Computed values

## orthorhombic Ni2CoMn (Pmmm)
PBEsol results
density of states N(E) averaged over approximately EF ± 0.4 eV: 1.278 states/eV per atom
largest atomic spin magnetic moment: 2.845 μB

## orthorhombic TaRuO4 (Cmmm)
SCAN results
remark: doubtful: it includes the strain energy of another functional's geometry
enthalpy of formation: -2.15 eV atom⁻¹

## cubic Cu2Co (Fm-3m)
PBE results
remark: without LO-TO splitting
ω_max(Γ): 246 cm^-1

## rhombohedral GaInO3 (R-3)
PBE results
computed direct band gap: 1.643 eV
observed: GaInO3 (β-Ga2O3 type, C2/m): band gap = 3.3 eV (approximate)

## rhombohedral SnSc2SrO6 (R32)
LAK results
computed bandgap energy: 2.04 eV

## TaNbO4 (P-421m)
PET-OMat-S (machine-learned potential) results
mean atomic volume: 12.1 Å³/atom

## tetragonal TiZrBa2O6 (P4/mmm)
PBEsol results
crystallographic density Dx: 6.204 g/cc
avg. NN distance rNN: 2.173 Å
cell length a: 4.097 Å
c: 8.129 Å
average Ba-site bond length (first coordination sphere): 2.879 Å

## CdGeCl6, sheet, on the lattice of CdSiCl6
SCAN results
electron affinity: 5.21 eV

## tetragonal ZrBaO2Cl2 (P4mm), at p = 4 GPa
PBEsol results
cell length a: 3.773 Å
c: 7.230 Å
crystallographic density Dx: 5.347 g/cc
avg. NN distance rNN: 2.468 Å
shortest Zr–neighbor distance in the first coordination shell: 2.072 Å
maximum distance from Zr to its first-shell neighbors: 2.072 Å

## HfPdSe4 (P2/m)
LDA results
density of states N(E) averaged over approximately EF ± 0.2 eV: 0.272 states/eV per atom

## VTi2NbSi8 (Amm2)
PBEsol results
enthalpy of formation: -0.55 eV atom⁻¹

## orthorhombic WHfO5 (Pmma)
PET-MAD-S 1.6 (machine-learned potential) results
remark: without LO-TO splitting
ω_max(Γ): 976 cm^-1

## rhombohedral ZnHgSTe (R3m)
r2SCAN results
cell length a: 4.204 Å
c: 21.29 Å
crystallographic density Dx: 6.506 g/cc
avg. NN distance rNN: 2.541 Å

## orthorhombic TiZrN2Br2 (Pmm2), constrained to the ZrTiN2Cl2 lattice
PBE+D3(BJ) results
lowest zone-centre optic mode frequency (negative when imaginary): 59.73 cm^-1

## WTaS4, 2D sheet
optB88-vdW results
density of states N(E) averaged over approximately EF ± 0.2 eV: 0.389 states/eV per atom

## cubic iron(II) oxide (FeO) (Fm-3m), relaxed from I4/mmm
MACE-MPA-0 (machine-learned potential) results
mean atomic volume: 11.1 Å³/atom
observed: volume = 10.12 Å³/atom (298 K, diffraction)